Calculated properties

Task: estimate the HSE result for K2MgNp2S6 (C2/m).
Answer: calculated direct gap Eg^dir 2.60 eV

Q: What does HSE give for K2C3O3N3H (Cmcm)?
A: The calculated direct gap Eg^dir is 5.91 eV and the calculated Eg^SOC is 5.89 eV.
Experimentally, it has an optical gap of 4.94 eV (UV absorption cut-off edge).

Q: What does HSE give for HfTcRuSb (F-43m)?
A: The calculated direct gap Eg^dir is 0.23 eV, the calculated Eg^SOC is 0.21 eV and the calculated Eg^dir (with SOC) is 0.21 eV.

Task: estimate the HSE result for K3CdB5O10 (P21/c).
Answer: calculated direct gap Eg^dir 5.73 eV and calculated Eg^SOC 5.67 eV

Task: estimate the r²SCAN result for perovskite LaZrO2N.
Answer: calculated direct gap Eg^dir 2.06 eV
When it is measured, the band gap is 2.8 eV.

Q: What does HSE give for K2MgNp3O12 (C2/m)?
A: The calculated direct gap Eg^dir is 2.88 eV.

Task: estimate the HSE result for Tl3NpO6 (Fm-3m).
Answer: calculated direct gap Eg^dir 1.66 eV, calculated Eg^SOC 1.39 eV and calculated Eg^dir (with SOC) 1.39 eV

Task: estimate the HSE result for Ho2O3 (C2/m) (remark: 4f levels left out).
Answer: calculated direct gap Eg^dir 5.84 eV
In the lab, Ho2O3 (Ia-3) shows a band gap of 5.3 eV.